## tetragonal C1 Hf1 N4 Zr4 [I4mm, #107], titanium at the zirconium position (site 3 of 4), 1 in 20
MACE-MPA-0 (machine-learned potential) results
energy of substitution: 0.30 eV

## NaCl-type NaH
HSE06@PBE results
theoretical maximum gap around the Fermi energy: 4.867 eV
theoretical highest occupied to lowest unoccupied eigenvalue gap: 4.867 eV

## orthorhombic Co3 Ni1 Si4 Yb2 [C222, #21]
MACE-MPA-0 (machine-learned potential) results
G_Hill: 64.25 GPa
E_VRH: 162.4 GPa
maximum zone-centre phonon frequency ω_max of the modelled cell: 370.7 1/cm
energy relative to the composition-weighted average of YbNi2Si2 and YbCo2Si2 in their I4/mmm forms: -1.480 meV per atom
Poisson's ratio νH in the Hill approximation: 0.264
longitudinal acoustic velocity (polycrystalline average): 5.088 km s⁻¹

## (100)-oriented tetragonal Nb8 Ni1 surface [I4/mmm, #139], 19.1 Å film
r2SCAN+rVV10 results
DOS within ~0.2 eV of EF: 1.015 states/eV per atom

## tetragonal Al5 Mo2 Ni1 [P4/mmm, #123], neutral nickel-on-aluminum antisite (next to 8 Al and 4 Mo), 32-atom cell
DFT-LDA results
DOS within ~0.4 eV of EF: 0.753 states/eV per atom

## tetragonal Co1 Fe5 Si2 [P-4m2, #115], platinum at the cobalt position, 1 in 4
r2SCAN meta-GGA results
DOS within ~0.4 eV of EF: 0.562 states/eV per atom
near-EF spin polarization: -29.17 %
net spin magnetic moment per cell: 49.11 μB
largest local magnetic moment (spin contribution): 2.777 μB

## trigonal ordered Cd0.5Hg0.5S [P3m1, #156]
r2SCAN meta-GGA results
lattice parameter a: 4.180 Å
c-axis lattice parameter: 13.60 Å

## (101)-oriented tetragonal Au1 In4 Ti5 surface [P4/mmm, #123], 11.7 Å film
DFT (PBEsol) results
WF: 3.80 eV

## 6H-PbI2, 2D sheet, 1 layer
DFT-LDA results
ionisation energy: 6.57 eV

## (11-20)-oriented rhombohedral C1 Ga1 Nb2 surface [R-3m, #166], 6.2 Å film
HSE06 hybrid DFT results
remark: doubtful: it includes the strain energy of another functional's geometry
surface energy γ: 2.53 J m-2

## cubic C2 N4 Si1 [Pn-3m, #224]
r2SCAN meta-GGA results
cell volume per atom: 20.9 Å3/atom

## CaYAuAg [F-43m]
HSE06 hybrid DFT results
theoretical band gap: 0.00 eV

## (100)-oriented tetragonal Al1 Co1 Ge1 surface [P4/nmm, #129], 5.8 Å film
DFT-LDA results
remark: doubtful: it includes the strain energy of another functional's geometry
surface energy γ: 1.72 J m-2

## Fe [Fm-3m]
r2SCAN meta-GGA results
remark: doubtful
net spin moment: 2.81 μ_B/atom
observed: Fe (α, bcc): saturation moment per atom 2.2 μB (low temperature)

## tetragonal Al4 Ga2 Pd1 Y1 [P4/mmm, #123], neutral aluminum-on-yttrium antisite, 32-atom cell, from the pure elements
DFT (PBEsol) results
defect formation enthalpy ΔHf: 3.40 eV

## (110)-oriented tetragonal Pd3 Ta2 surface [I4/mmm, #139], 6.0 Å film
DFT (PBEsol) results
surface energy γ: 2.39 J m-2

## Zr2MoB6 [P6/mmm], (10-10) surface, 4.6 Å film
SG4 results
theoretical band gap: 0.00 eV

## (100)-oriented tetragonal Al2 Hf3 surface [P42/mnm, #136], 15.0 Å film
DFT-LDA results
WF: 3.99 eV

## (10-11)-oriented rhombohedral Ag1 Au2 Zn4 surface [R-3m, #166], 11.1 Å film
r2SCAN meta-GGA results
average nearest-neighbor distance: 2.574 Å
slab thickness d between the centres of the outermost atoms: 9.975 Å
minimum atomic pair distance r_min: 2.551 Å

## hexagonal Se2 Zr1 [P-6m2, #187], 2D sheet, 5 layers
DFT-LDA results
remark: doubtful
WF: 5.92 eV
observed: Se2 Zr1 (P-3m1): work function 5.22 eV (single crystal, (001) face, photoemission)

## rocksalt AgCl, tellurium at the chlorine position, 3.7% Te
DSH results
remark: doubtful
net spin magnetic moment per cell: 1 μB
largest local magnetic moment (spin contribution): 0.405 μB

## BaCuSi [P-6m2], Pd substituting for Cu, 1 in 12
MS0 results
remark: doubtful: it includes the strain energy of another functional's geometry
energy of substitution: -0.90 eV

## (100)-oriented monoclinic Pd5 Pt1 surface [C2/m, #12], 6.7 Å film
optPBE-vdW results
WF: 5.56 eV

## Y6AlTe2 [P-62m], (10-10) surface, 14.2 Å film
PET-OMat-S (machine-learned potential) results
surface energy γ: 0.58 J m-2